compound, space group, case, functional, result, experiment
HfZr12Al3, P4/mmm, "neutral hafnium-on-aluminum antisite (site 1 of 2), 32-atom simulation cell", r2SCAN+D3(BJ)-ATM, "near-Fermi-level density of states (DOS, window half-width ≈ 0.4 eV) 1.037 states/eV per atom", -
K2Pb2AsSb, P3m1, -, r²SCAN, length of lattice vector a 4.453 angstrom; length of lattice vector c 12.51 angstrom, -
Na2TlAs, P21/m, "neutral Na-on-Tl antisite, 32-atom cell", GW (G0W0@r2SCAN), calculated widest DOS gap near the Fermi level E_F 0.730 eV; calculated energy of the lowest unoccupied state relative to the highest occupied state 0.730 eV, -
Sr2Fe3O3S2, Pbam, -, HSE03, maximum local spin moment 3.449 μ_B, "ordered moment 3.6 μB (for Fe, 2 K, neutron powder diffraction)"